Sc4Rh3Sn (space group Amm2) / r²SCAN / density 6.81 g cm⁻³ / energy relative to the most stable decomposition products 141 meV atom⁻¹ / cohesive energy of the solid 5.31 eV/atom / DOS at the Fermi level 0.41 per eV per atom
Ba3PON3 (space group P213) / r²SCAN / magnetic moment per atom 0.0 μB per atom
Na2LaSb4O12Br (space group R-3) / r2SCAN+rVV10 / calculated VBM–CBM gap 2.0 eV
Ag2Al2Te3S (space group C2), Be_Al / derived from HSE06 and from a hydrogen-like model (on r2SCAN+rVV10's band mass) / energy distance of the dopant acceptor level from the valence or conduction band edge, whichever is closer 0.07 eV
KWO3F (space group P-6) / DD-r2SCANH with spin-orbit coupling / excess of the smallest direct bandgap over the fundamental bandgap at the DD-r2SCANH level 0.00 eV
Ba3BiO5 (space group P21) / r2SCAN+rVV10 / ΔEf -2.4 eV/atom
W2MoGa (space group P4/nmm), (001) face / r²SCAN / surface energy γ 0.9 J/m2
TaFeGe (space group F-43m), (110) surface / r²SCAN / surface energy γ 2.2 J/m2
Ga4As2O9 (space group Pmc21) / HSE06 / calculated VBM–CBM gap 4.5 eV
Zn3Be9PoSe11 (space group P3m1) / r2SCANh / calculated band gap with SOC 2.72 eV / density 4.91 g cm⁻³ / energy relative to the most stable decomposition products 65 meV atom⁻¹
TaVMo4 (space group Cmmm), (130) face / r²SCAN / surface energy γ 3.2 J/m2
Ca11CdW2O12F12 (space group P1) / r2SCAN+rVV10 / ΔEf -3.5 eV/atom
ScPt2Zn (space group Fm-3m), (111) face / r²SCAN (remark: perhaps lowered by a distortion) / surface energy γ 1.5 J/m2
ZnBeSe2 (space group Pmn21) / HSEsol / ΔEf -0.9 eV/atom
SrYMgTaO6 (space group Pc) / a hybrid's calculation of manganese's light (HSE06 ΔSCF on r2SCAN+U's structure, scaled to measurement) / emission energy Eem of Mn²⁺ 1.67 eV
LuTa5C6 (space group C2/m), (10-1) face / r²SCAN / electron work function 3.3 eV
CuTe (space group R3m), nonmagnetic calculation / r²SCAN / average volume per atom 24 Å3/atom; vs lab value: CuTe (Pmmn): volume 21.37 Å³/atom (diffraction)
BaAc6Sb4Te2Se (space group I4/mmm) / PBEsol / magnetic moment per atom 0.0 μB per atom
YCF (space group C2/m) / r²SCAN / density 4.70 g cm⁻³ / energy relative to the most stable decomposition products 51 meV atom⁻¹ / cohesive energy of the solid 6.42 eV/atom / DOS at the Fermi level 0.18 per eV per atom
Cu2NiGe (space group Pmmn), (012) face, nonmagnetic calculation / r²SCAN / electron work function 4.8 eV
Ti7In2Ga2B8 (space group P-3m1), (0001) surface / r²SCAN / electron work function 4.2 eV
ordered K0.5Na2.5As (space group Immm), H_i / a hydrogen-like model (on r2SCAN+rVV10's band mass) (remark: a hydrogen-like estimate) / depth of the defect's deepest level from the nearer band edge 0.01 eV / donor transition level below the conduction band minimum 0.01 eV
Ag2CdGeSe4 (space group P-42m) / r2SCAN+rVV10 / compression modulus 54 GPa
Cs2Ge2Se5 (space group P-43m) / r2SCAN+rVV10 / shear modulus of elasticity 3 GPa / Young's modulus 9 GPa